Computed values

Compound	Space group	Case	Method	Remark	Result	expt.
Y4SeSTe4	Imm2, orthorhombic	-	optB86b-vdW	-	ΔE_mix vs. P-6m2 Y2SeTe2 and P-6m2 Y2STe2 -1.763 meV atom⁻¹	-
lanthanum gallium aluminum arsenide (La2GaAl2As)	Imm2, orthorhombic	(010) surface, film thickness 6.5 Å	DFT-PBEsol	-	γ_surf 1.06 J m-2	-
NaLaScNbO6	C2/m	Ba substituting for La, 1 in 4	DFT-PBE	-	total magnetization of the cell 0.998 Bohr magnetons; largest local magnetic moment (spin contribution) 0.174 Bohr magnetons	-
TiCuAl intermetallic	P3m1, trigonal	-	DFT-PBE	doubtful	G_VRH 39.07 GPa; E_Hill 104.4 GPa; elastic stiffness constant C11 153.4 GPa; elastic stiffness constant C12 88.31 GPa; elastic stiffness constant C13 62.74 GPa; elastic stiffness constant C33 228.6 GPa	-
ordered HfSe1.5Te0.5	P-3m1, trigonal	-	r2SCAN+rVV10	doubtful: it includes the strain energy of another functional's geometry	enthalpy of formation -1.39 eV/atom	-
SnSSe	Cm, monoclinic	-	PBE+D3(BJ)	-	enthalpy of formation -0.46 eV/atom	-
ordered Hf0.5Zr0.5H2(010) surface	C2/m, monoclinic	film thickness 3.5 Å	DFT-PBEsol	doubtful: it includes the strain energy of another functional's geometry	γ_surf 1.81 J m-2	-
rubidium palladium carbide (Rb2PdC2)	P-3m1, trigonal	(11-20) surface, film thickness 5.3 Å	DFT-PBE	doubtful	computed direct gap Eg,dir 1.772 eV	bulk Rb2PdC2 (P-3m1): smallest direct gap 2.77 eV (powder, diffuse reflectance)
RhCo4 intermetallic	I4/m, tetragonal	(110) surface, film thickness 7.9 Å	RPBE	doubtful: it includes the strain energy of another functional's geometry	γ_surf 2.53 J m-2	-
C	Ia-3	(001) surface, 4.5 Å film, hydrogen-capped	SCC-DFTB+LJ (tight binding)	-	computed direct gap Eg,dir 7.197 eV	bulk C (diamond, Fd-3m): smallest direct gap 7.3 eV
magnesium monosulfide	P63mc, hexagonal	-	DFT (r2SCAN)	-	a-axis length 4.009 Å; unit cell dimension c 26.08 Å	-
MgCdSe2	P3m1	(11-20) surface, 4.3 Å film	DFT-PBE	-	electron affinity 3.60 eV	-
ordered TiSi0.5Ge0.5	C2/m, monoclinic	-	DFT (r2SCAN)	-	closest atom–atom distance 2.606 Å	-
tantalum disilicide(101) surface	I4/mmm, tetragonal	film thickness 9.1 Å	DFT (r2SCAN)	doubtful: it includes the strain energy of another functional's geometry	γ_surf 2.14 J m-2	-
rock-salt lead monoselenide(110) surface	Fm-3m, cubic	film thickness 13.2 Å	hybrid DFT (HSE06)	-	computed direct gap Eg,dir 1.515 eV	bulk PbSe (rocksalt, Fm-3m): smallest direct gap 0.29 eV (300 K)
Ge4NF4Cl	Cm, monoclinic	-	rVV10	-	volume 20.2 Å³/atom	-
BiSbSTe2	R3m, rhombohedral	nanosheet, layer count 2	PBE+D3(BJ)	doubtful	IP 4.84 eV	-
InSbSeTe2	R3m, rhombohedral	-	PBE+D3(BJ)	-	a-axis length 4.180 Å; unit cell dimension c 28.72 Å	-
tin(IV) oxide(0001) surface	P3221, trigonal	film thickness 10.4 Å	HSE06@PBE	-	computed band gap 3.45 eV	SnO2 (P42/mnm): band gap 3.7 eV (n-type)
InBi	P63/mmc	-	PET-OMAD-S (machine-learned potential)	doubtful: it relaxed to a cell whose proportions differ from the given one's by over 8%	volume 30.2 Å³/atom	InBi (P4/nmm): volume 29.88 Å³/atom (diffraction)
PbSi4Ge5	I-4m2, tetragonal	As_{Ge} center (site 1 of 3), substituted fraction x = 1/25	DFT-PBE	-	substitutional energy 0.48 eV	-
lautite (CuAsS)	-	(010) surface, film thickness 5.6 Å	PBE+D3(BJ)	-	electron affinity 4.04 eV	-
Ge5Si2C3	R3m	(11-20) surface, 6.9 Å film	DFT-PBE	-	mean nearest-neighbour distance 2.022 Å; film thickness (nucleus to nucleus) 6.940 Å; closest atom–atom distance 1.827 Å	-
Mg2AsI(11-20) surface	R3m, rhombohedral	film thickness 8.8 Å	LAK	-	electron affinity 3.42 eV	-